First-principles data

AgHg2InTe4 (space group I-42m) by PET-OMAD-S (machine-learned potential) (remark: without LO-TO splitting) → ω_max(Γ) 160 cm-1
magnesium metavanadate (space group C2/m) by r2SCAN (remark: doubtful: a label or description may not fit the structure that was computed; without LO-TO splitting) → ω_max(Γ) 1015 cm-1; vs measured: highest zone-centre phonon = 925 cm⁻¹ (powder, Raman)
LuBrI2 (space group P21/m) by r2SCAN+D3(BJ) (remark: without LO-TO splitting) → ω_max(Γ) 164 cm-1
BaBe₂P₂ (space group P-3m1) by PET-OMat-S (machine-learned potential) (remark: without LO-TO splitting) → ω_max(Γ) 500 cm-1
Ti3Te (space group Pm-3n) by PBEsol (remark: without LO-TO splitting) → ω_max(Γ) 274 cm-1
Y₄Au₃Li (space group P4/mmm), +2.4% biaxial strain in the (001) plane, other dimensions held by r2SCAN (remark: without LO-TO splitting) → ω_max(Γ) 301 cm-1
CoNi₇ (space group Fm-3m), on the lattice of CoIr7 by HSE06 (remark: without LO-TO splitting) → ω_max(Γ) 191 cm-1
K₃In₂Cl₅ (space group I4/mmm) by r2SCAN (remark: without LO-TO splitting) → ω_max(Γ) 177 cm-1
Pb₃Sn₃Se₂Te₄ (space group C2/m), +3% biaxial strain in the (010) plane, other dimensions held by r2SCAN (remark: without LO-TO splitting) → ω_max(Γ) 135 cm-1
Ta₂Ti₃Ir (space group R-3m) by HISS (remark: without LO-TO splitting) → ω_max(Γ) 463 cm-1
Zr₂Ta₂C₃Si (space group Imm2) by PET-MAD-S 1.6 (machine-learned potential) (remark: without LO-TO splitting) → ω_max(Γ) 664 cm-1
In5As4Sb (space group I-4m2), +0.8% uniaxial strain along [001] by SOGGA (remark: without LO-TO splitting) → ω_max(Γ) 219 cm-1
Ti₂GaN (space group R3m) by MACE-MPA-0 (machine-learned potential) (remark: without LO-TO splitting) → ω_max(Γ) 513 cm-1
Ti₂NbC₂Si (space group P-6m2) by PET-MAD-S 1.6 (machine-learned potential) (remark: without LO-TO splitting) → ω_max(Γ) 632 cm-1
Mg₆SSe₂Te₃ (space group Pm) by r2SCAN (remark: without LO-TO splitting) → ω_max(Γ) 330 cm-1
Rh3AsP (space group I212121), +1.6% biaxial strain in the (100) plane by r2SCAN (remark: without LO-TO splitting) → ω_max(Γ) 386 cm-1
TaNi2In (space group Fm-3m) by LDA (remark: without LO-TO splitting) → ω_max(Γ) 202 cm-1
carborundum (space group Cmmm), at 3 GPa by GFN1-xTB (tight binding) (remark: without LO-TO splitting) → ω_max(Γ) 1311 cm-1; vs measured: SiC (3-layer polytype, F-43m) at ambient pressure: highest zone-centre phonon = 795 cm⁻¹ (Raman)
Nb₂Mn₃Sn (space group R-3m), on the lattice of Nb2Mn3Ge by PBEsol (remark: without LO-TO splitting) → ω_max(Γ) 458 cm-1
niobium diarsenide (space group C2/m), +1.5% biaxial strain in the (001) plane, other dimensions held by PBEsol (remark: without LO-TO splitting) → ω_max(Γ) 280 cm-1; vs measured: unstrained NbAs2 (monoclinic, C2/m): highest zone-centre phonon = 300 cm⁻¹ (single crystal, 10 K, polarized Raman scattering)
Sn2S3Te (space group P-3m1), +1% biaxial strain in the (0001) plane by SevenNet-0+D3(BJ) (machine-learned potential) (remark: without LO-TO splitting) → ω_max(Γ) 261 cm-1
GeSb₂STe₃ (space group R3m) by r2SCAN+rVV10 (remark: without LO-TO splitting) → ω_max(Γ) 214 cm-1
Al2AsSb (space group P-4m2), -2.4% biaxial strain in the (001) plane by PBEsol (remark: without LO-TO splitting) → ω_max(Γ) 370 cm-1
HfZr₂Ru₃ (space group P4/mmm), -3% uniaxial strain along [001] by MACE-MPA-0 (machine-learned potential) (remark: without LO-TO splitting) → ω_max(Γ) 252 cm-1